DFT results

Al₅InP₆ (P3m1), neutral vacant P site (Va_{P}) (site 2 of 6), 48-atom cell, from the pure elements | PBE+D3(BJ) (remark: doubtful: it includes the strain energy of another functional's geometry) | formation energy E_f: 4.11 eV
TiVC2 (P4/mmm), (110) surface, 8.4 Å film | PBEsol | D(E) averaged from about 0.2 eV below to about 0.2 eV above E_F: 0.321 states/eV per atom
Fe2Ni (C2/m), (100) surface, 6.1 Å film | PBEsol | D(E) averaged from about 0.2 eV below to about 0.2 eV above E_F: 0.906 states/eV per atom | electron spin polarization in an energy window around E_F: -50.41 % | highest spin moment of any atom: 2.756 Bohr magnetons
1T-TiS2 (P-3m1), Sc substituting for Ti, under +3% of biaxial strain in the (0001) plane, 11.1% Sc | r2SCAN+rVV10 | D(E) averaged from about 0.4 eV below to about 0.4 eV above E_F: 0.135 states/eV per atom
WNbS₂Se₂ (P6̄m2), substitutional vanadium impurity at the Nb site, 1 in 4 | LDA | D(E) averaged from about 0.4 eV below to about 0.4 eV above E_F: 0.405 states/eV per atom | total spin moment per cell: 0.000 Bohr magnetons | highest spin moment of any atom: 0.000 Bohr magnetons
Al₂GaAs₂Sb (Imm2) | PBEsol | calculated E_g: 0.97 eV
Os₂P₂NCl(010) slab (Pc), 5.6 Å film | PET-OMAD-S (machine-learned potential) | surface energy: 0.45 J/m^2
ZnTe(101̄0) slab (P6₄22), 13.5 Å film | PBEsol | calculated E_g: 0.76 eV; vs measured: bulk ZnTe (F-43m): band gap 2.26 eV